First-principles data

According to MACE-MPA-0+D3(BJ) (machine-learned potential), a sheet of ScSbSeTe2 has an E_form of -0.70 eV per atom.

According to DFT (PBEsol), orthorhombic PdPtTe2 (#47) (+1.5% uniaxial deformation along [001]) has a DOS near EF (about ±0.2 eV) of 0.217 states/eV per atom, a mean carrier speed at the Fermi energy of 4.564 10⁵ m/s, a strain energy per atom of 1.185 meV/atom and a uniaxial tensile stress (negative in compression) of 0.935 GPa.

At the PBE+D3(BJ) level, hexagonal NbSSe (#187) (+3% uniaxial deformation along [0001]) shows a V/N of 19.8 Å³ per atom.

According to DFT (r2SCAN), orthorhombic Li7Pb2 (#65) (+1.5% uniaxial deformation along [100]) has a longest Li–X distance (X = first-shell neighbor) of 3.543 Å.

According to GW (G0W0@PBEsol), cubic tungstic oxide (#221) has a theoretical bandgap energy of 1.14 eV. As measured, WO3 (phase not stated) has a band gap of 2.7 eV (indirect, approximate).

According to DFT (r2SCAN), Cd3SSeTe (P3m1) has an E_form of -0.55 eV per atom.

At the DFT (PBE) level, orthorhombic Al2N4ScY (#25) ((001)-plane biaxial strain: -2%) shows a V/N of 10.6 Å³ per atom.

At the MACE-MPA-0+D3(BJ) (machine-learned potential) level, orthorhombic BaCaO6Ti2 (#44) ((001)-plane biaxial strain: -1%) shows a V/N of 12.0 Å³ per atom.

At the DFT (PBE) level, orthorhombic HfO6Pb2Ti (#25) shows an E_form of -2.40 eV per atom.

According to DFT (PBEsol), trigonal CHfMoN (#156) ((0001)-plane biaxial strain: -1.2%) has a theoretical bandgap energy of 0.00 eV.

According to PBE+rVV10L, tetragonal BaNb2O6Sr (#123) (remark: doubtful: it includes the strain energy of another functional's geometry) has an E_form of -2.96 eV per atom.

At the DFT (PBEsol) level, ZrTa4C5 (R-3m) shows a DOS near EF (about ±0.2 eV) of 0.280 states/eV per atom.

At the DFT (PBEsol) level, cubic PbZr (#221) shows a DOS near EF (about ±0.2 eV) of 1.425 states/eV per atom.

At the PW91 level, Sc2InGaSe6 (P-3m1) (remark: doubtful: it includes the strain energy of another functional's geometry) shows an E_form of -0.92 eV per atom.

At the DFT (r2SCAN) level, hexagonal C2SiTi3 (#194) (+0.5% uniaxial deformation along [1-100]) shows a V/N of 12.1 Å³ per atom. Measurements on unstrained C2SiTi3 (P63/mmc) find a volume of 12.06 Å³/atom (diffraction).

According to DFT (PBEsol), AlNO4 (P21) has a theoretical minimum direct band gap of 5.649 eV.

According to DFT (LDA), fluorite-type SnO2 (Fm-3m) (remark: doubtful) has a theoretical minimum direct band gap of 1.780 eV. In experiments on SnO2 (P42/mnm), the band gap is 3.47 eV (298 K).

At the DFT (PBE) level, monoclinic ordered CdS0.6Se0.4 (#8) ((001)-plane biaxial strain: +1.5%) shows a theoretical bandgap energy of 0.72 eV.

At the PBE+D3(BJ) level, Cd7ZnTe8 (P3m1) (remark: doubtful: it includes the strain energy of another functional's geometry) shows an E_form of -0.46 eV per atom.

At the DFT (PBE) level, rhombohedral AsCd2Cl (#166) (under 6 GPa) shows a DOS near EF (about ±0.2 eV) of 0.200 states/eV per atom and a mean carrier speed at the Fermi energy of 6.189 10⁵ m/s.

At the DFT (r2SCAN) level, Re2AgIn (P4/mmm) shows a ρ_calc of 14.91 g/cm3, an average nearest-neighbor distance ⟨dNN⟩ of 2.736 Å, an a-axis lattice constant of 2.736 Å, a unit-cell parameter c of 8.853 Å and a ⟨d⟩ from the In site to its 8 NNs of 2.850 Å.

According to DFT (PBE), monoclinic N6Nb3Ta2Zr (#12) (remark: doubtful: the cell's symmetry or starting geometry may have kept it from a lower structure) has an a-axis lattice constant of 13.71 Å, a unit cell dimension b of 3.125 Å, a unit-cell parameter c of 6.326 Å, a ρ_calc of 10.24 g/cm3, an average nearest-neighbor distance ⟨dNN⟩ of 2.189 Å and a conventional unit-cell parameter β of 102.5 °.

According to SevenNet-0 (machine-learned potential), rhombohedral ordered Hf0.4Zr0.6O2 (#166) (under 6 GPa) has a V/N of 10.9 Å³ per atom.

At the DFT (PBE) level, HfSn3O8 (Pm) (+1.6% uniaxial strain along [100]) shows an a-axis lattice constant of 6.017 Å, a unit cell dimension b of 4.002 Å, a unit-cell parameter c of 9.493 Å, a ρ_calc of 4.814 g/cm3, an average nearest-neighbor distance ⟨dNN⟩ of 1.996 Å and a distance from oxygen to the closest atom in its first coordination shell of 1.927 Å.

At the DFT (r2SCAN) level, tetragonal scandium arsenate (#82) (remark: without LO-TO splitting) shows a highest-frequency Γ mode without LO–TO splitting of 974 cm^-1.

According to PET-MAD-S 1.6 (machine-learned potential), Al5P4As (Imm2) has a V/N of 21.0 Å³ per atom.

At the r²SCAN+rVV10 level, monoclinic ordered PbSe0.5Te0.5 (#11) shows a ρ_calc of 8.161 g/cm3, an average nearest-neighbor distance ⟨dNN⟩ of 3.113 Å, an a-axis lattice constant of 8.931 Å, a unit cell dimension b of 4.471 Å, a unit-cell parameter c of 13.41 Å and a conventional unit-cell parameter β of 109.3 °.

According to DFT (r2SCAN), hexagonal RhRu9 (#187) (ε_biax = +2.4% in the (0001) plane, all other strains zero) has an average nearest-neighbor distance ⟨dNN⟩ of 2.658 Å, a distance from ruthenium to the closest atom in its first coordination shell of 2.637 Å and a longest Ru–X distance (X = first-shell neighbor) of 2.772 Å.

At the DFT (PBE) level, trigonal CoCuPSb (#156) ((11-20)-plane biaxial strain: +2%) shows an a-axis lattice constant of 3.727 Å, a unit-cell parameter c of 5.536 Å, a ρ_calc of 7.008 g/cm3, an average nearest-neighbor distance ⟨dNN⟩ of 2.379 Å, a distance from cobalt to the closest atom in its first coordination shell of 2.265 Å and a longest Co–X distance (X = first-shell neighbor) of 2.618 Å.

At the PET-MAD-S 1.6 (machine-learned potential) level, trigonal N2TaV (#156) (remark: without LO-TO splitting) shows a highest-frequency Γ mode without LO–TO splitting of 633 cm^-1.

According to DFT (PBE), monoclinic ordered Hf0.6Ti0.4N (#12) ((100)-plane biaxial strain: -0.75%) has a longest Hf–X distance (X = first-shell neighbor) of 2.259 Å and a relative change in the (100) interplanar spacing of 0.586 %.

According to DFT (PBEsol), trigonal C4PdPtRb4 (#164) ((0001)-plane biaxial strain: -3%) has a strain energy per atom of 8.973 meV/atom and an average in-plane stress (σxx + σyy)/2 (tensile > 0) of -1.939 GPa.